Calculated properties

crystal; space group; case; expt.; method; remark; result
hcp ruthenium metal; -; -; -; rev-vdW-DF2; doubtful; average band velocity magnitude at EF 6.425 10⁵ m/s
sulphur; P3121; -; S (Fddd): volume 25.78 Å³/atom (diffraction); r²SCAN; -; volume 27.0 Å³ per atom
Hf2NiGa8; P4/mmm; -; -; GGA-PBE; -; formation energy from the elements -0.34 eV atom⁻¹
MoReTe4; P-6m2; at 3 GPa; -; r²SCAN; -; total magnetic moment per atom 0.17 μ_B/atom
HfNbO4; P-4m2; -; -; GGA-PBE; -; volume 11.0 Å³ per atom
Pt3PdSiGe3; Pm; on the lattice of Pt3NiSiGe3; -; GGA-PBEsol; -; DOS near EF (about ±0.2 eV) 0.245 states/eV per atom
Sb4SeTe5; R-3m; -; -; HSE; doubtful: the step to a band edge, which was taken from another method's bands, may not hold here; theoretical bandgap energy 0.00 eV
Cu2ZnPbS4; I-4; -; -; r²SCAN; doubtful; DOS near EF (about ±0.2 eV) 0.216 states/eV per atom
K2PtC2; P-3m1; -; -; GGA-PBE; -; "modulus of rigidity (Hill average) 18.17 GPa; VRH Young's modulus 47.22 GPa; C11 38.03 GPa; C12 15.94 GPa; C13 9.47 GPa"
ordered YIn1.5Ga0.5N3; Cm; -; -; PET-MAD-S 1.6 (machine-learned potential); -; lowest zone-centre optic mode frequency (negative when imaginary) 74.15 cm^-1
Si2GeSn; P-4m2; -1.2% biaxial strain in the (001) plane; -; LDA; doubtful: the gap is so narrow that the bands may be crossed or inverted; theoretical bandgap energy 0.13 eV
B2NP; R3m; +1.6% biaxial strain in the (11-20) plane, other dimensions held; -; PET-MAD-S 1.6 (machine-learned potential); -; "strain-induced change in total energy 8.165 meV atom⁻¹; average in-plane normal stress (+ tensile, − compressive) 8.869 GPa"
AsGaAlP3; P3m1; -; -; PET-OMat-S (machine-learned potential); -; formation energy from the elements -0.16 eV atom⁻¹
α-tungsten monocarbide; -; -; -; SCAN; -; DOS near EF (about ±0.2 eV) 0.137 states/eV per atom
Sc5Cr2In4; Pbam; -; -; GGA-PBE; -; formation energy from the elements -0.18 eV atom⁻¹
nickel; Im-3m; -; "Ni (Fm-3m): density 8.902 g/cm³ (99.95% pure); Ni (bcc, Im-3m): a = 2.82 Å (film, for GaAs(001), epitaxial on GaAs(001), grown at 170 K)"; GGA-PBE; -; "mass density 8.872 g/cm³; avg. NN distance rNN 2.426 Å; cell parameter a 2.801 Å; average of the 8 shortest interatomic distances from the Ni site 2.426 Å"
cobalt diiodide; P4/mmm; -; -; LDA (VWN); not the ground state; theoretical bandgap energy 0.00 eV
K2InAs; P63/mmc; on the lattice of K2NaAs; -; GGA-PBEsol; -; "avg. NN distance rNN 3.241 Å; average of the 3 shortest interatomic distances from the In site 3.064 Å"
La3Ti2N3O4; I-4m2; -1% uniaxial strain along [001]; -; GGA-PBEsol; -; volume 13.0 Å³ per atom
t-zirconium oxide; -; at a pressure of 8 GPa; ZrO2 (tetragonal, P42/nmc): smallest direct gap 5.87 eV (film, nanostructure, 5 nm layers in Al2O3 nanolaminate, Al2O3 absorption subtracted, optical transmission and reflection); HSE; -; theoretical minimum vertical band gap 5.928 eV
MnCoPt3Pd3; P-4m2; -; -; PET-OMat-S (machine-learned potential); -; volume 14.8 Å³ per atom
InGa2As3; Imm2; -; -; GGA-PBE; -; volume 25.6 Å³ per atom
HfTi2V2N5; Immm; applied [100]–[001] shear of +4.5%; -; GGA-PBEsol; -; theoretical bandgap energy 0.00 eV
gadolinium scandium oxide; P3m1; -; -; GGA-PBEsol; -; formation energy from the elements -3.52 eV atom⁻¹